{"formula": "Sb₂Te₃", "case": "2D form", "xc": "r2SCAN", "unit cell dimension a [Å]": 4.291, "vertical height h between the lowest and highest atoms [Å]": 7.373}
{"formula": "TaNb8", "case": "(100) film, about 10 Å thick", "xc": "PBEsol", "unit cell dimension a [Å]": 3.270, "unit-cell parameter b [Å]": 9.821, "average distance from each atom to its closest neighbor [Å]": 2.762, "vertical height h between the lowest and highest atoms [Å]": 7.878}
{"formula": "hexagonal GaTe", "sg": "P63/mmc", "case": "P substituting for Te, 1 in 16", "xc": "r2SCAN+D3(BJ)", "unit cell dimension a [Å]": 4.057, "lattice parameter c [Å]": 16.61, "average distance from the impurity site to the 3 nearest atoms [Å]": 2.352, "per-atom volume change ΔV/V0 [%]": -2.891}
{"formula": "tetragonal Ba₂ZnTe₂F₂", "sg": "P4̄m2", "xc": "r2SCAN", "unit cell dimension a [Å]": 4.439, "lattice parameter c [Å]": 9.532}
{"formula": "tetragonal La₂Ni₄AuSb₃", "sg": "P4̄m2", "xc": "r2SCAN", "unit cell dimension a [Å]": 4.447, "lattice parameter c [Å]": 9.982, "theoretical density [g/cm³]": 9.043, "average distance from each atom to its closest neighbor [Å]": 2.674, "avg. distance from Au to its 4 NNs [Å]": 2.537}
{"formula": "monoclinic SrAl₄O₇", "sg": "C2/c", "case": "S_O defect (site 4 of 4), on 1 of 14 sublattice sites", "xc": "HSE06", "unit cell dimension a [Å]": 13.38, "unit-cell parameter b [Å]": 9.098, "lattice parameter c [Å]": 5.621, "average distance from the impurity site to the 3 nearest atoms [Å]": 2.261, "per-atom volume change ΔV/V0 [%]": 3.968}
{"formula": "hexagonal YSi₂", "case": "As_Si defect, 4.17% As doping", "xc": "r2SCAN", "unit cell dimension a [Å]": 4.091, "lattice parameter c [Å]": 3.982, "average distance from the impurity site to the 3 nearest atoms [Å]": 2.508, "per-atom volume change ΔV/V0 [%]": 0.561}
{"formula": "ScAlO₃ perovskite", "observed": "a = 5.231, b = 7.2, c = 4.936 Å (293 K, diffraction, on the paper's own axes)", "xc": "HSE06", "unit cell dimension a [Å]": 5.212, "unit-cell parameter b [Å]": 7.209, "lattice parameter c [Å]": 4.923}
{"formula": "Rb2Co2NiS4", "sg": "Fmmm", "case": "Fe substituting for Ni, 1 in 4", "xc": "HSE06", "unit cell dimension a [Å]": 5.877, "unit-cell parameter b [Å]": 9.940, "lattice parameter c [Å]": 14.22, "average distance from the impurity site to the 4 nearest atoms [Å]": 2.250, "per-atom volume change ΔV/V0 [%]": 0.448}
{"formula": "tetragonal CaLa₂Cu₃", "sg": "P4/mmm", "case": "Sr_La defect, on 1 of 8 sublattice sites", "xc": "r2SCAN", "unit cell dimension a [Å]": 3.605, "lattice parameter c [Å]": 10.94, "average distance from the impurity site to the 8 nearest atoms [Å]": 3.300, "per-atom volume change ΔV/V0 [%]": 0.487}
{"formula": "rhombohedral BaLa₂Pt", "sg": "R3̄m", "xc": "r2SCAN", "unit cell dimension a [Å]": 4.313, "lattice parameter c [Å]": 31.23, "theoretical density [g/cm³]": 6.042, "average distance from each atom to its closest neighbor [Å]": 3.280, "shortest interatomic distance [Å]": 2.936}
{"formula": "In3Ga3Al2Sb8", "sg": "Cm", "xc": "r2SCAN", "unit cell dimension a [Å]": 7.713, "unit-cell parameter b [Å]": 4.454, "lattice parameter c [Å]": 29.28}
{"formula": "Co2AlSi2", "sg": "P-3m1", "case": "Be substituting for Si, 16.7% Be", "xc": "r2SCAN", "unit cell dimension a [Å]": 3.883, "lattice parameter c [Å]": 4.568, "average distance from the impurity site to the 11 nearest atoms [Å]": 2.518, "per-atom volume change ΔV/V0 [%]": -0.859}
{"formula": "tetragonal BaSnTi₂O₆", "sg": "P4mm", "case": "N_O defect (site 4 of 4), on 1 of 24 sublattice sites", "xc": "PBEsol", "unit cell dimension a [Å]": 3.838, "lattice parameter c [Å]": 8.778, "mean separation between the doped site and its nearest neighbour (NN) [Å]": 1.837, "per-atom volume change ΔV/V0 [%]": 1.611}
{"formula": "hexagonal Pt₂B", "sg": "P6₃/mmc", "case": "Li_Pt defect, 6.25% Li doping", "xc": "r2SCAN", "unit cell dimension a [Å]": 2.935, "lattice parameter c [Å]": 10.27, "average distance from the impurity site to the 3 nearest atoms [Å]": 2.448, "per-atom volume change ΔV/V0 [%]": -0.092}
{"formula": "Pt3Ag3Te8", "sg": "R-3m", "case": "P substituting for Te (next to 1 Ag and 3 Pt), 1 in 16", "xc": "r2SCAN", "unit cell dimension a [Å]": 8.072, "lattice parameter c [Å]": 20.06, "average distance from the impurity site to the 4 nearest atoms [Å]": 2.480, "per-atom volume change ΔV/V0 [%]": -2.385}
{"formula": "trigonal WSnS₄", "sg": "P3̄m1", "case": "Cl_S defect (site 3 of 4), on 1 of 24 sublattice sites", "xc": "r2SCAN+D3(BJ)", "unit cell dimension a [Å]": 3.379, "lattice parameter c [Å]": 24.54, "average distance from the impurity site to the 3 nearest atoms [Å]": 2.550, "per-atom volume change ΔV/V0 [%]": 0.426}
{"formula": "orthorhombic Gd₂NCl₃", "sg": "Pbcn", "observed": "a = 13.017 Å (Guinier X-ray powder diffraction, on the paper's own axes)", "xc": "PBEsol", "unit cell dimension a [Å]": 12.96, "unit-cell parameter b [Å]": 6.642, "lattice parameter c [Å]": 6.065}
{"formula": "alpha-TcCl₃", "case": "Ru_Tc defect, on 1 of 6 sublattice sites", "xc": "r2SCAN+D3(BJ)", "unit cell dimension a [Å]": 10.17, "lattice parameter c [Å]": 20.24, "average distance from the impurity site to the 7 nearest atoms [Å]": 2.403, "per-atom volume change ΔV/V0 [%]": -1.150}
{"formula": "orthorhombic WReS₄", "sg": "Pmmn", "xc": "r2SCAN+rVV10", "unit cell dimension a [Å]": 3.153, "unit-cell parameter b [Å]": 12.40, "lattice parameter c [Å]": 5.498, "theoretical density [g/cm³]": 7.696, "average distance from each atom to its closest neighbor [Å]": 2.384, "average spacing between neighboring layers [Å]": 6.201}
{"formula": "chalcopyrite AgInS₂", "sg": "I4̄2d", "case": "Hf_In defect, on 1 of 10 sublattice sites", "xc": "r2SCAN", "unit cell dimension a [Å]": 5.889, "lattice parameter c [Å]": 11.43, "average distance from the impurity site to the 4 nearest atoms [Å]": 2.409, "per-atom volume change ΔV/V0 [%]": 0.647}
{"formula": "tetragonal Ta₂MoMn", "sg": "P4/mmm", "xc": "r2SCAN", "unit cell dimension a [Å]": 3.137, "lattice parameter c [Å]": 6.282}
{"formula": "trigonal Ti₃TaIn₂", "sg": "P3̄m1", "xc": "r2SCAN", "unit cell dimension a [Å]": 4.677, "lattice parameter c [Å]": 5.783, "theoretical density [g/cm³]": 8.400, "average distance from each atom to its closest neighbor [Å]": 2.817, "shortest interatomic distance [Å]": 2.782}
{"formula": "orthorhombic YMn₈Fe₄", "sg": "Immm", "case": "Cr_Mn defect (14-fold site), on 1 of 16 sublattice sites", "xc": "PBEsol", "remark": "doubtful", "unit cell dimension a [Å]": 4.609, "unit-cell parameter b [Å]": 8.119, "lattice parameter c [Å]": 8.109, "mean separation between the doped site and its nearest neighbour (NN) [Å]": 2.176, "per-atom volume change ΔV/V0 [%]": -0.230}